Compound	Symmetry	Case	Theory	Remark	Result	observed
TaNb2VO10	#6	-	RPBE	-	effective mass of electrons 2.19 m_0	-
ordered Hg0.25Zn0.75S	#6	under 1.5 GPa pressure	Stillinger-Weber (force field)	-	cell volume per atom 21 Å3/atom	-
Suzuki-type Li6MgBr8	Fm-3m	-	GGA-PBE	-	formation enthalpy -1.7 eV per atom	-
Co2NiSi6	#164	-2.4% equibiaxial strain in (0001)	GGA-PBEsol	-	strain along the (0001) plane normal 2.104 %	-
wurtzite ZnSe	-	-0.75% equibiaxial strain in (0001)	GGA-PBEsol	-	hole eff. mass (directional harmonic avg.) 0.258 m_0; elastic strain energy 1.193 meV/atom; average of the two in-plane principal stresses (tension taken as positive) -1.024 GPa	unstrained ZnSe (zincblende, F-43m): hole mass 0.6 m_e (300 K)
H2HfWO6	#148	in the H2TiWO6 lattice	GGA-PBEsol	-	average distance from each atom to its closest neighbor 1.516 angstrom; mean Hf-site bond distance (CN = 6) 2.044 angstrom	-
ordered AlSb0.5As0.5	#115	-	LDA	-	cell volume per atom 26 Å3/atom	-
ordered Sn0.25Si0.75O2	#5	under uniaxial strain of +0.5% in the [001] direction	LDA	-	effective mass of electrons 0.68 m_0	-
AlB2N2P	Cm	+1% biaxial strain in the (001) plane	r²SCAN+D3(BJ)	-	cell volume per atom 11 Å3/atom	-
In6Se5S	-	2D sheet, uniaxially strained by +1% along a shortest lattice vector	r²SCAN+D3(BJ)	-	ionization potential 6.3 eV	-
Mg2PTe2	#194	-	PBE+D3(BJ)	doubtful	N(E) within ~0.2 eV of EF 0.670 states/eV per atom	-
NdTe	#225	-	r²SCAN	-	cell volume per atom 33 Å3/atom	volume 30.99 Å³/atom (diffraction)
WC-type NbN	-	-	CHGNet 0.3.0 (machine-learned potential)	-	lowest optical phonon frequency at Γ (imaginary shown as negative) 433.4 1/cm	-
ScInSi2O7	C2/m	-	GGA-PBEsol	-	cell volume per atom 12 Å3/atom	-
Pb3Si2C3	#156	-	PET-OMat-S (machine-learned potential)	without LO-TO splitting	ω_max(Γ) 1086 1/cm	-
In4AlPAs4	#8	-3% equibiaxial strain in (010)	r²SCAN	-	cell volume per atom 26 Å3/atom	-